Computed values

| Crystal | Space group | Case | Functional | Remark | Result | lab value |
|---|---|---|---|---|---|---|
| Au | Fm-3m | - | DFT (PBE) | doubtful | electronic DOS in a window of about ±0.2 eV centered on the Fermi energy 0.291 states/eV per atom | - |
| Cd2SSe | P4/nmm, tetragonal | under 1.5 GPa pressure | optB88-vdW | doubtful | electronic DOS in a window of about ±0.2 eV centered on the Fermi energy 0.111 states/eV per atom | - |
| hafnium(IV) carbide | P6_3/mmc, hexagonal | - | revTPSS | - | mean atomic volume 15 Å³ per atom | - |
| Nb2LiKO6 | R32, rhombohedral | - | revPBE | - | calculated energy gap 2.0 eV | - |
| HfZrTi2O8 | I-4m2 | - | DFT (PBE) | - | me* 1.25 m_0 | - |
| magnesium monoxide | - | +2.4% biaxial strain parallel to (001), zero out-of-plane strain | DFT (PBEsol) | - | lowest optical phonon frequency at Γ (imaginary shown as negative) 321.9 cm^-1; average high-frequency dielectric constant 3.229; directionally averaged long-wavelength refractive index 1.797; refractive index difference ne − no -0.017 | unstrained MgO (Fm-3m): electronic permittivity = 3.01 (single crystal, two-oscillator Lorentz fit, IR reflectance dispersion analysis), refractive index = 1.735 (at 589 nm) |
| CrV3O8 | Cmmm, orthorhombic | biaxial ε∥ = +1.5%, (001) plane | HSE06 hybrid DFT | - | largest on-site spin moment 2.316 Bohr magnetons | - |
| AlFe2V | Fm-3m, cubic | -1.5% [001] uniaxial strain | PET-OMat-S (machine-learned potential) | - | strain energy 2.876 meV per atom; uniaxial normal stress (compression negative) -5.340 GPa | - |
| germanium | - | - | PET-OMat-S (machine-learned potential) | - | mean atomic volume 24 Å³ per atom | volume = 22.63 Å³/atom (diffraction) |
| HgCoPb2O4 | P4/mmm, tetragonal | - | rVV10 | - | mean atomic volume 17 Å³ per atom | - |
| hafnium(IV) silicate | I4_1md, tetragonal | - | DFT (PBEsol) | - | mean atomic volume 10 Å³ per atom | HfSiO4 (I41/amd): volume = 10.73 Å³/atom (diffraction) |
| Al7Rh | Pmmm, orthorhombic | - | DFT-LDA | - | calculated energy gap 0.0 eV | - |
| Cd2AsPTe6 | Cm, monoclinic | +1.5% [010] uniaxial strain | PBE+D3(BJ) | - | d_max from Te to its first coordination shell 2.584 Å | - |
| Ga2Al4PAs5 | P3m1 | - | PBE+D3(BJ) | doubtful: it includes the strain energy of another functional's geometry | formation energy from the elements -0.4 eV/atom | - |
| ZnMgSiGeO6 | R3, rhombohedral | biaxial ε∥ = -1.5%, (0001) plane | DFT (PBE) | - | mean atomic volume 9 Å³ per atom | - |
| rock-salt ZnTe | Fm-3m | - | DFT-LDA | - | electronic DOS in a window of about ±0.2 eV centered on the Fermi energy 0.529 states/eV per atom; average Fermi velocity 6.355 10⁵ m/s | - |
| BiCsO2 | R-3m, rhombohedral | - | GW (G0W0 from PBE) | - | calculated energy gap 1.3 eV | - |
| hexagonal GeSb4Te7 | P-3m1 | -2.4% biaxial strain in the (0001) plane | HSE06@PBE | doubtful: the step to a band edge, which was taken from another method's bands, may not hold here | calculated energy gap 0.4 eV | GeSb4Te7 (amorphous): optical gap = 0.5 eV (film, optical transmission) |
| In3NPAs | P3m1, trigonal | - | DFT-LDA | - | electronic DOS in a window of about ±0.2 eV centered on the Fermi energy 0.114 states/eV per atom | - |
| SnInAg6 | P4/mmm, tetragonal | biaxial ε∥ = -1.5%, (001) plane | DFT-LDA | - | mean in-plane normal stress in the tension-positive convention -1.506 GPa | - |
| Zn5NiHf | P4/mmm, tetragonal | - | MACE-MPA-0 (machine-learned potential) | - | elastic constant C44 72.80 GPa; polycrystalline Poisson's ratio ν (Hill average) 0.298; polycrystalline P-wave velocity 4.340 km/s; vt (polycrystal) 2.329 km/s; elastic-constant Debye temperature TD 307.1 K | - |
| Rh2YSi2 | I4/mmm, tetragonal | under 4 GPa pressure | revTPSS | - | electronic DOS in a window of about ±0.2 eV centered on the Fermi energy 0.395 states/eV per atom | - |
| spinel CoNi2S4 | Fd-3m | at 8 GPa | r2SCAN meta-GGA | - | mean atomic volume 14 Å³ per atom | - |
| LaIrSi3 | I4mm | -2.25% biaxial strain in the (110) plane | AM05 | - | electronic DOS in a window of about ±0.2 eV centered on the Fermi energy 0.320 states/eV per atom; strain energy 14.21 meV per atom; mean in-plane normal stress in the tension-positive convention -5.733 GPa | - |